Calculated properties

Within GGA-PBE, an atomically thin sheet of MoSeTe is found to have an average nearest-neighbor distance of 2.623 Å, a vertical distance between the top and bottom atoms of 3.606 Å, a length of lattice vector a of 3.382 Å and a ⟨d$_{NN}$⟩ (Mo site, 6-fold coordination) of 2.660 Å.
SnMoSe$_{3}$Te [#156] was studied in r2SCAN+rVV10, where its atomic volume equals 25 A^3/atom.
TaNbV2O10 [Pm] (+2.4% biaxial strain in the (100) plane) was studied in r²SCAN, where its theoretical direct gap E$_{g}$,dir equals 2.056 eV.
SnGe3TeSe3 [Pm] (+2.4% biaxial strain in the (001) plane) was studied in rVV10, where its length of lattice vector a equals 4.671 Å, its unit-cell parameter b equals 4.203 Å, its unit-cell edge length c equals 11.50 Å, its ρ$_{calc}$ equals 5.156 g cm⁻³, its average nearest-neighbor distance equals 2.671 Å and its d$_{min}$(Te–first shell) equals 2.829 Å.
Within AM05, ScMn$_{2}$Sb$_{2}$ [#164] (-1.2% equibiaxial strain in (0001)) is found to have a net magnetization of 0.0 μ_B/atom.
Mg2Cd6S3Se5 [Cm] was studied in r²SCAN, where its ΔH$_{f}$ equals -1.0 eV/atom.
2H-SnS$_{2}$ was studied in PBE+D3(BJ), where its energy difference ΔE with respect to the Fd$\bar{3}$m phase equals -5.06 meV per atom.
Ga$_{2}$AlN$_{3}$ [#12] was studied in HSEsol, where its theoretical band-gap energy equals 2.2 eV. When Ga2AlN3 (alloy, P63mc) is measured, the band gap is 4.09 eV (film, photoluminescence peak).